Computed values

| Compound | Space group | System | lab value | Method | Remark | Result |
|---|---|---|---|---|---|---|
| tin antimonide | P4/mmm | +1.5% uniaxial strain along [110], other dimensions held | - | r2SCAN | doubtful | ⟨v_F⟩ 11.98 10⁵ m/s; elastic strain energy 1.820 meV per atom |
| Hf3Zr2N5 | R-3m | - | - | SCAN | - | density of states within about 0.2 eV of the Fermi energy 0.322 states/eV per atom |
| HgSe6Te2Zn7 | Amm2 | - | - | PBE+D3 | doubtful: the cell isn't fully relaxed | atomic volume 25.1 Å3/atom |
| MgSiN2 | P3m1 | - | MgSiN2 (Pna21): Poisson's ratio 0.246 (powder), longitudinal speed of sound 10.33 km/s (polycrystal), transverse speed of sound 5.99 km/s (polycrystal), Debye temperature 900 K (polycrystal, from elastic constants) | PBE | - | elastic constant C33 313.5 GPa; elastic constant C44 59.80 GPa; isotropic Poisson ratio (VRH) 0.268; aggregate compressional wave velocity V_P 9.282 km/s; polycrystalline transverse sound velocity 5.223 km/s; θ_D from the mean sound velocity 775.9 K |
| CNbW | P3m1 | - | - | SevenNet-l3i5 (machine-learned potential) | without LO-TO splitting | top zone-centre optical mode 523 cm-1 |
| WTe2 | - | sheet | - | PBEsol | - | density of states within about 0.2 eV of the Fermi energy 0.160 states/eV per atom |
| CdZnTe2 | R3m | - | - | SevenNet-l3i5 (machine-learned potential) | - | atomic volume 32.9 Å3/atom |
| In2O3 | P3121 | -0.5% biaxial strain in the (11-20) plane | unstrained In2O3 (Ia-3): electron mass 0.3 m_e (density-of-states) | r2SCAN | - | effective mass of electrons 0.14 m₀ |
| Mg3SeTe2 | P3m1 | - | - | PET-OMAD-S (machine-learned potential) | without LO-TO splitting | top zone-centre optical mode 295 cm-1 |
| Ag6AuInS4 | R-3 | - | - | HSE06@PBE | - | calculated direct band gap 1.437 eV |
| zinc-blende BP | F-43m | -3% biaxial strain in the (001) plane | - | MACE-MPA-0 (machine-learned potential) | - | minimum optical phonon frequency ω_min at the Γ point (imaginary modes negative) 514.2 cm-1 |
| MoS2Se6W3 | - | sheet, +1% biaxial strain in its plane | - | Stillinger-Weber (force field) | - | elastic strain energy 2.784 meV per atom; avg. in-plane σ_2D (tension > 0) 1.423 N/m |
| beta-gallium mononitride | - | +2.4% biaxial strain in the (110) plane, other dimensions held | unstrained GaN (F-43m): highest zone-centre phonon 552 cm⁻¹ | PET-OMat-S (machine-learned potential) | without LO-TO splitting | top zone-centre optical mode 487 cm-1 |
| WSSe | P-3m1 | -1.2% biaxial strain in the (0001) plane | - | PBE+D3(BJ) | - | elastic strain energy 4.706 meV per atom; average in-plane stress (tensile positive) -3.342 GPa |
| AsCdGeN | P3m1 | - | - | LAK | - | calculated direct band gap 0.436 eV |
| CuNaS | P4/nmm | - | - | r2SCAN | - | bulk modulus B_0 55 GPa |
| ordered In0.875Al0.125N | Pm | - | - | GFN1-xTB (tight binding) | - | atomic volume 16.7 Å3/atom |
| ordered Si0.5Ge0.5 | P3m1 | +2% uniaxial strain along [0001], other dimensions held | - | HSE06 | - | calculated direct band gap 1.529 eV |
| Ge2SbV | R3m | +1.2% biaxial strain in the (0001) plane | - | PBEsol | - | strain perpendicular to the (0001) plane -0.833 % |
| Ga4Se3Te3 | C2/m | - | - | LDA | - | atomic volume 23.2 Å3/atom |
| BaPbZr2O6 | P4/mmm | +3% uniaxial strain along [110] | - | HSE06@PBE | - | calculated direct band gap 4.851 eV |
| PtBi | P63/mmc | on the lattice of MnBi | - | PET-OMat-S (machine-learned potential) | - | minimum optical phonon frequency ω_min at the Γ point (imaginary modes negative) 69.46 cm-1 |
| HfN8RuZr6 | P2/m | - | - | PET-OMat-S (machine-learned potential) | - | atomic volume 11.8 Å3/atom |
| S6Sn2V | - | sheet, +1% biaxial strain in its plane | - | LDA | - | density of states within about 0.2 eV of the Fermi energy 0.455 states/eV per atom; spin polarization near the Fermi level 72.11 %; largest local magnetic moment (spin contribution) 0.809 μ_B |